Simulation summary

compound  symmetry  system  functional  remark  calculated smallest direct gap [eV]  experiment
ordered CsMgP₀.₅Sb₀.₅  P4mm  -  M06  -  2.254  -
RbMgSb (rubidium magnesium antimonide)  P4/nmm  at p = 1 GPa  DD-PBE0  -  1.922  -
SnBi₄S₇ (tin bismuth sulfide)  P-3m1  -  PBE0  -  1.691  -
ZnAgGaSe₂S  P1  -  hybrid DFT (HSE06)  -  1.453  -
hexagonal molybdenum ditelluride  -  biaxial ε_∥ = -2%, (0001) plane  hybrid DFT (HSE06)  -  1.625  MoTe2 (P63/mmc): smallest direct gap = 1.06 eV (roughly, as the A exciton's energy, at an unstated temperature, by spectroscopic ellipsometry, on exfoliated multilayer flakes)
methane  I-43m  at p = 1.5 GPa  HSE06+D3  -  9.795  -
CuPt-ordered In₀.₅Al₀.₅P  -  -1% [0001] uniaxial strain  hybrid DFT (HSE06)  -  2.500  In0.5Al0.5P (alloy, F-43m): smallest direct gap = 2.69 eV (film, 5 K)
BaPbSnO₄ (barium lead tin oxide)  Cmcm  -  LAK  -  3.596  -
WMo3Se8  P-6m2  -  GFN1-xTB (tight binding)  doubtful: it relaxed to a cell whose proportions differ from the given one's by over 8%  1.152  -
ordered Cd₀.₅Zn₀.₅GeSb₂  I-4  -  hybrid DFT (HSE06)  -  0.243  -
GaAl₂N₃ (gallium aluminum nitride)  I4/mmm  biaxial ε_∥ = +1.6%, (001) plane  GLLB-SC  -  4.816  GaAl2N3 (alloy, P63mc): band gap = 4.87 eV (film, optical transmittance and reflectance)
Na₂Pb₂S₃ (sodium lead sulfide)  C2/m  -  GW (G₀W₀@r2SCAN)  -  2.329  -
ordered AlP₀.₅Sb₀.₅  Pmc2₁  at p = 2 GPa  hybrid DFT (HSE06)  -  1.451  -
ordered Mg₀.₁₂₅Cd₀.₈₇₅Te  P3m1  -  mBEEF  -  1.389  -
3R-tungsten disulfide  R3m  [1-100], [11-20] shear strain component = +3%  HSE06+D3(BJ)  -  2.358  unstrained WS2 (3R, R3m): smallest direct gap = 2.06 eV (77 K, A exciton transition energy, exciton binding not added)
ordered Hg₀.₂₅Zn₀.₇₅S  Cm  at p = 0.5 GPa  DFT-PBEsol  -  1.154  -
ScGaO₃ (scandium gallium oxide)  R-3  -  TASK  -  5.716  -
CdSnTeO₆  P312  -  hybrid DFT (HSE06)  -  3.760  -
Rb₂LiAlCl₆ (rubidium lithium aluminum chloride)  Fm-3m  -  GW (G₀W₀@r2SCAN)  -  7.132  -
Ba₂Ag₂SeTeF₂  P4mm  biaxial ε_∥ = -1.5%, (100) plane  r2SCAN+D3(BJ)-ATM  -  1.827  -
Ba3InN3  P63/m  -  DFT (LDA)  -  0.419  -
CsNa₂Sc₃Se₆ (cesium sodium scandium selenide)  Cm  -  HISS+SOC  -  3.068  -
ordered Mg₀.₂₅Zn₀.₇₅S₀.₅Se₀.₅  R3m  -1% [0001] uniaxial strain  evGW0@r2SCAN  -  3.149  -
1T-SnSe2  P-3m1  -  PBEsol+D3(BJ)  doubtful: the gap is so narrow that the bands may be crossed or inverted  0.667  smallest direct gap = 1.97 eV (CdI2 type, single crystal, 77 K, allowed direct transitions, optical absorption edge)